1. Y2FeAu [P4/mmm]: DFT (r2SCAN) near-E<sub>F</sub> spin polarization -26.12 %
2. Ba<sub>3</sub>Pd<sub>2</sub>Cd<sub>2</sub> [Immm, no. 71], in the Ba<sub>3</sub>Pd<sub>2</sub>Zn<sub>2</sub> lattice: DFT (PBEsol) theoretical energy band gap 0.00 eV
3. Mg<sub>2</sub>Ni<sub>3</sub>Si Laves phase: vdW-DF-C09 average DOS within approximately ±0.2 eV of the Fermi level 0.392 states/eV per atom
4. Mg<sub>4</sub>Pt<sub>3</sub>In [P4/mmm, no. 123]: PET-OMat-S (machine-learned potential) single-crystal elastic constant C44 55.16 GPa, VRH Poisson's ratio 0.313, polycrystalline longitudinal sound velocity 3.963 km/s, transverse sound velocity v<sub>t</sub> of the polycrystalline aggregate 2.070 km/s, Debye temperature (elastic) 266.8 K
5. BiP [C2/m, no. 12], 0.5 GPa: mBEEF average DOS within approximately ±0.2 eV of the Fermi level 0.217 states/eV per atom
6. BaRuN<sub>3</sub> [Cmcm, no. 63]: DFT (r2SCAN) theoretical density 5.818 g cm⁻³, mean distance to the closest neighbouring atom 1.802 angstrom, unit-cell edge length a 4.157 angstrom, lattice parameter b 13.23 angstrom, length of lattice vector c 5.821 angstrom, ⟨d<sub>NN</sub>⟩ (Ba site, 2-fold coordination) 2.805 angstrom
7. Ba<sub>2</sub>LiIn<sub>7</sub> [P-4m2, no. 115]: DFT (PBEsol) (remark: doubtful) average DOS within approximately ±0.2 eV of the Fermi level 0.363 states/eV per atom
8. HgMnCl<sub>6</sub> [C2/m, no. 12]: r2SCAN+rVV10 mean distance between the Cl site and its first-shell neighbors 2.281 angstrom
9. Ti<sub>6</sub>CoAu [I4/mmm, no. 139]: DFT (r2SCAN) theoretical energy band gap 0.00 eV
10. KMgBiI<sub>6</sub> [P312, no. 149]: DFT (r2SCAN) isotropic shear modulus μ (Hill approximation) 5.27 GPa, Young's modulus E in the Hill approximation 13.80 GPa, single-crystal elastic constant C11 26.29 GPa, single-crystal elastic constant C12 12.62 GPa, single-crystal elastic constant C13 7.92 GPa
11. beta-InSe [P6<sub>3</sub>/mmc, no. 194]: optB86b-vdW theoretical energy band gap 0.36 eV; vs experiment: band gap = 1.28 eV
12. ScBi<sub>3</sub>Ru<sub>2</sub>O<sub>9</sub> [C2/m, no. 12], 10 GPa: hybrid DFT (HSE06) theoretical energy band gap 0.00 eV
13. Ag<sub>2</sub>MnF<sub>6</sub> [C2/m, no. 12]: PET-OMat-S (machine-learned potential) lowest zone-centre optic mode frequency (negative when imaginary) 16.69 cm^-1
14. Zr<sub>3</sub>Se [Cmcm, no. 63]: DFT (PBEsol) lowest zone-centre optic mode frequency (negative when imaginary) 78.98 cm^-1
15. Ga3AlSbAs3 [P3m1]: BEEF-vdW volume 25.6 Å3/atom
16. Nb<sub>3</sub>SbC [Cmcm, no. 63]: DFT (LDA) theoretical energy band gap 0.00 eV
17. YTiZrIr<sub>2</sub> [I-4m2, no. 119]: DFT (r2SCAN) ΔE<sub>f</sub> -0.85 eV per atom
18. TlAlPo<sub>2</sub> [I4/mcm, no. 140], +1.5% equibiaxial strain in (001): HSEsol onset energy of strong light absorption (abs. coeff. 10/μm) 1.834 eV, R(589 nm) 37.94 %, optical constant n at 589 nm 4.054, extinction coefficient k at 589 nm 0.764, optical constant n at 193 nm 1.301, extinction coefficient k at 193 nm 2.316
19. CaLaCuS<sub>3</sub> [Cmcm, no. 63]: MACE-MPA-0 (machine-learned potential) isotropic shear modulus μ (Hill approximation) 22.62 GPa, Young's modulus E in the Hill approximation 58.75 GPa, VRH Poisson's ratio 0.298, polycrystalline longitudinal sound velocity 4.364 km/s, transverse sound velocity v<sub>t</sub> of the polycrystalline aggregate 2.339 km/s, Debye temperature (elastic) 274.8 K
20. LiNbO3 [R3m]: mBEEF ΔE<sub>f</sub> -2.77 eV per atom; vs experiment: LiNbO3 (rhombohedral, R3c): formation enthalpy = -1342 kJ/mol, or -2.782 eV/atom (powder, 298 K, oxide melt solution calorimetry with thermochemical cycle)
21. Zr7PtSi8 [Cm]: DFT (r2SCAN) ΔE<sub>f</sub> -0.82 eV per atom
22. C<sub>6</sub>H<sub>8</sub>F<sub>4</sub>Hg<sub>2</sub>N<sub>2</sub> [P-1, no. 2]: HSE06+D3(BJ) ΔE<sub>f</sub> -0.47 eV per atom
23. SrPtAl<sub>2</sub> [P2<sub>1</sub>/m, no. 11]: DFT (r2SCAN) Debye temperature (elastic) 294.5 K
24. Y<sub>2</sub>NiZn<sub>3</sub> [Pmm2, no. 25], in the La<sub>2</sub>NiZn<sub>3</sub> lattice: DFT (PBEsol) mean distance to the closest neighbouring atom 2.674 angstrom, ⟨d<sub>NN</sub>⟩ (Y site, 12-fold coordination) 3.162 angstrom